Simulation summary

- MgCd2Zn5O8 in P3m1, Ga substituting for Zn (site 2 of 5), 1 in 15: DFT-PBEsol cell length a 3.300 angstrom, c lattice constant 21.60 angstrom, average distance from the dopant site to its 4 nearest neighbors 1.889 angstrom, relative variation of the volume per atom -0.208 %
- α-GaN, (101̄0) slab, 11.0 Å slab: revPBE+D3(BJ) (remark: doubtful: it includes the strain energy of another functional's geometry) surface energy 2.19 J m-2
- RhCo2 in P-3m1, (11-20) surface, 3.9 Å film: PET-OMat-S (machine-learned potential) surface energy 2.32 J m-2
- CrGeTe₂ in P3̄m1, #164, (101̄0) slab, 7.2 Å slab: DFT-PBE surface energy 0.20 J m-2
- PtCu₂Al₂ in C2/m, #12, (001) slab, 17.8 Å slab: DFT-PBE surface energy 1.45 J m-2
- Mg₂AsI in R3m, #160, (112̄0) slab, 6.7 Å slab: DFT-PBE electron affinity 3.55 eV
- PtCuSn₂ in Pnnm, #58, (010) slab, 7.0 Å slab: DFT (LDA) D(E) averaged from about 0.2 eV below to about 0.2 eV above EF 0.514 states/eV per atom
- fcc Ru, neutral Ruᵢ, 36-atom cell, chemical potentials of the pure elements: EAM (force field) formation enthalpy 3.77 eV
- Mo₄S₃Se₂Te₃ in Pm, #6: PBE+D3(BJ) cell length a 5.689 angstrom, cell parameter along the b axis 3.313 angstrom, c lattice constant 13.10 angstrom, calculated density 6.874 g/cm^3, mean nearest-neighbour distance 2.495 angstrom, angle β between the conventional lattice vectors a and c 92.53 °
- K₂ZrO₃ in Pnma, #62: DFT-r2SCAN cell length a 5.885 angstrom, cell parameter along the b axis 10.46 angstrom, c lattice constant 6.961 angstrom; vs experiment: a = 5.93, b = 10.48, c = 7.03 Å (diffraction, on the paper's own axes)
- WRuO₄ in Cmmm, #65, (010) slab, 13.7 Å slab: PW91 E_vac − EF 5.14 eV
- ZrTaNb₂N₄ in P3m1, #156, (112̄0) slab, 6.0 Å slab: r2SCAN+D3(BJ)-ATM (remark: doubtful: it includes the strain energy of another functional's geometry) surface energy 2.89 J m-2
- alpha-quartz SiO₂ in P3₁21, #152, (0001) slab, 5.5 Å slab: DFT-r2SCAN electron affinity 4.47 eV; vs experiment: SiO2 (amorphous): electron affinity = 0.9 eV (300 K, approximate)
- GaSe, sheet: PBE+D3(BJ) ionization energy 5.82 eV
- LiAlBr₄ in Cmmm, #65, (100) slab, 12.6 Å slab: DFT-PBEsol theoretical electronic band gap 0.54 eV
- Ga2BSbAs2 in P3m1, (11-20) surface, 9.7 Å film: HSEsol ionization energy 5.24 eV
- Ag₄WO₄ in I4/mmm, #139: DFT (LDA) (remark: doubtful) hole effective mass mh* harmonically averaged over directions 0.264 m0
- VSnS₂Se₂ in C2/m, #12: PBE+D3(BJ) E_f -0.53 eV/atom
- Hf₆Te₅SeS₆, nanosheet: DFT-PBE ionization energy 5.17 eV
- Hf₃Co₂Ge₃ in Cmcm, #63, (001) slab, 19.7 Å slab: DFT-PBE D(E) averaged from about 0.2 eV below to about 0.2 eV above EF 0.712 states/eV per atom
- YNbO4 in P2/c: DFT-PBEsol conduction-band effective mass 1.84 m0
- rock-salt TiN in Fm-3m, (110) surface, 4.5 Å film: DFT-PBE surface energy 2.80 J m-2
- PdNiGeSi in P2₁, #4, Cu_Ni, 1 of 8 replaced: DFT-PBEsol D(E) averaged from about 0.4 eV below to about 0.4 eV above EF 0.346 states/eV per atom
- beta-MgPd₃ in Pm3̄m, #221, (111) slab, 6.8 Å slab: DFT (LDA) (remark: doubtful: it includes the strain energy of another functional's geometry) surface energy 1.68 J m-2